{"formula": "CdZn3Se2Te2", "sg": "Amm2", "xc": "mBJ", "calculated widest gap near the Fermi level [eV]": 1.812, "calculated gap between filled and empty levels [eV]": 1.812}
{"formula": "wurtzite GaP", "sg": "P63mc", "case": "Bi substituting for Ga, 6.25% Bi", "xc": "r2SCANh", "calculated widest gap near the Fermi level [eV]": 1.306, "calculated gap between filled and empty levels [eV]": 1.306, "expt.": "GaP (P63mc): band gap = 2.19 eV (nanostructure, film, 10 K, photoluminescence excitation)"}
{"formula": "Mn2Cr3AlSe8", "sg": "R-3m", "case": "neutral point defect Al_{Cr}, 28-atom cell", "xc": "HSE06", "calculated widest gap near the Fermi level [eV]": 1.156, "calculated gap between filled and empty levels [eV]": 1.156, "net spin moment of the cell [μB]": 35, "largest spin moment on one atom [μB]": 4.476}
{"formula": "InGaP2", "sg": "R3m", "xc": "optB88-vdW", "calculated widest gap near the Fermi level [eV]": 0.694, "calculated gap between filled and empty levels [eV]": 0.694, "expt.": "Ga0.5In0.5P (alloy, F-43m): band gap = 1.85 eV (direct)"}
{"formula": "CsRbS2", "sg": "Imm2", "case": "Se substituting for S, 6.25% Se", "xc": "HSE06", "calculated widest gap near the Fermi level [eV]": 2.709, "calculated gap between filled and empty levels [eV]": 2.709}
{"formula": "Rb2LiInF6", "sg": "Fm-3m", "case": "neutral point defect V_{In}, 40-atom cell", "xc": "RS-DDH", "calculated widest gap near the Fermi level [eV]": 8.646, "calculated gap between filled and empty levels [eV]": 1.610, "net spin moment of the cell [μB]": 3, "largest spin moment on one atom [μB]": 0.461}
{"formula": "ScAl4N5", "sg": "Cm", "case": "neutral point defect Sc_{Al} (site 3 of 4), 50-atom cell", "xc": "r2SCAN", "calculated widest gap near the Fermi level [eV]": 3.426, "calculated gap between filled and empty levels [eV]": 3.426, "expt.": "Al0.8Sc0.2N (alloy, P63mc): band gap = 5.0 eV (film, absorption edge from spectroscopic ellipsometry)"}
{"formula": "hexagonal tungsten(VI) oxide", "sg": "P6/mmm", "case": "point defect Te_{W}, 1 in 6", "xc": "HSE06", "calculated widest gap near the Fermi level [eV]": 1.823, "calculated gap between filled and empty levels [eV]": 1.823, "expt.": "WO3 (hexagonal, P6/mmm): band gap = 2.74 eV (nanostructure, UV-vis diffuse reflectance)"}
{"formula": "CuFeBr2I2", "sg": "C2", "case": "neutral point defect He_{i}, 30-atom cell", "xc": "HSE06", "remark": "not the ground state", "calculated widest gap near the Fermi level [eV]": 1.602, "calculated gap between filled and empty levels [eV]": 1.602, "net spin moment of the cell [μB]": 25, "largest spin moment on one atom [μB]": 3.905}
{"formula": "Na2TlNbO4", "sg": "I-42m", "case": "point defect Sn_{Nb}, 1 in 4", "xc": "HSE06", "calculated widest gap near the Fermi level [eV]": 3.138, "calculated gap between filled and empty levels [eV]": 0.000, "net spin moment of the cell [μB]": 1, "largest spin moment on one atom [μB]": 0.158}
{"formula": "low-pressure magnesium boron nitride", "xc": "AM05", "calculated widest gap near the Fermi level [eV]": 1.429, "calculated gap between filled and empty levels [eV]": 1.429}
{"formula": "InAl9Sb10", "sg": "P1", "case": "Mg substituting for Al (site 9 of 9), 1 in 18", "xc": "PBEsol", "calculated widest gap near the Fermi level [eV]": 0.896, "calculated gap between filled and empty levels [eV]": 0.000}
{"formula": "MnGa2S3Te", "sg": "P1", "case": "neutral point defect V_{Ga} (site 1 of 2), 35-atom cell", "xc": "HISS", "calculated widest gap near the Fermi level [eV]": 1.357, "calculated gap between filled and empty levels [eV]": 0.524, "net spin moment of the cell [μB]": 24, "largest spin moment on one atom [μB]": 4.526}
{"formula": "Hf2SnGeO8", "sg": "Pmmm", "case": "neutral point defect V_{Ge}, 48-atom cell", "xc": "MGGAC", "remark": "doubtful", "calculated widest gap near the Fermi level [eV]": 2.237}
{"formula": "CuGaSnSe4", "sg": "I-4", "case": "point defect Hg_{Ga}, 1 in 5", "xc": "LDA", "calculated widest gap near the Fermi level [eV]": 0.351, "calculated gap between filled and empty levels [eV]": 0.000, "expt.": "undoped CuGaSnSe4 (tetragonal): band gap = 1.42 eV"}
{"formula": "3R-silver indium oxide", "case": "point defect As_{In}, 1 in 7", "xc": "PBE0", "calculated widest gap near the Fermi level [eV]": 2.420, "calculated gap between filled and empty levels [eV]": 2.420, "expt.": "undoped AgInO2 (R-3m): band gap = 2.0 eV"}